We ran G0W0@r2SCAN on sodium trititanate [P2$_{1}$/m] and found that its calculated E$_{g}$,dir − E$_{g}$ (G0W0, no excitonic effects) is 0.04 eV.
When PtAgO$_{2}$ [P2/m] is calculated with DFT-HSE06, the calculated minimum direct band gap is 2.10 eV.
When Hf36AlSn18P17 [P-3m1] is calculated with DFT-r2SCAN, the theoretical density is 10.22 g cm⁻³, the energy above the convex hull of competing phases is 80 meV/atom, the crystal binding energy relative to isolated atoms is 5.69 eV per atom and the DOS(E$_{F}$) is 0.66 per eV per atom.
We ran DFT-r2SCAN on InAg$_{6}$Sr$_{2}$ [Cmcm] and found that its E$_{f}$ is -0.23 eV per atom.
We ran DFT (LDA) on TaTiSb [I4/mmm] and found that its B$_{0}$ is 147 GPa.
When CoFeB$_{2}$ [Pmn2$_{1}$] is calculated with DFT-r2SCAN, the E$_{f}$ is -0.24 eV per atom.
We ran vdW-DF-cx on the PtTe(0001) surface [R-3m] and found that its electron work function is 4.70 eV.
When Ca$_{2}$K$_{3}$SbO$_{6}$ [C2/m] is calculated with r2SCAN+rVV10, the total magnetic moment per atom is 0.00 μB per atom.
We ran r2SCAN+rVV10 on GaIn$_{2}$Cu$_{3}$Se$_{6}$ [C2] and found that its B$_{0}$ is 67 GPa.
When CoPr₅Sb₂ [Pnma, no. 62] is calculated with r2SCAN+rVV10, the E$_{f}$ is -0.78 eV per atom.
As measured, Bi4GeTe7 (P-3m1) has a band gap of 0.21 eV (powder, temperature dependence of resistivity in the intrinsic region). When Bi4GeTe7 [P-3m1] is calculated with HSE06+D3, the calculated VBM–CBM gap is 0.73 eV.
When NiBa$_{2}$Si$_{3}$ [P-62m] is calculated with DFT-r2SCAN, the total magnetic moment per atom is 0.00 μB per atom.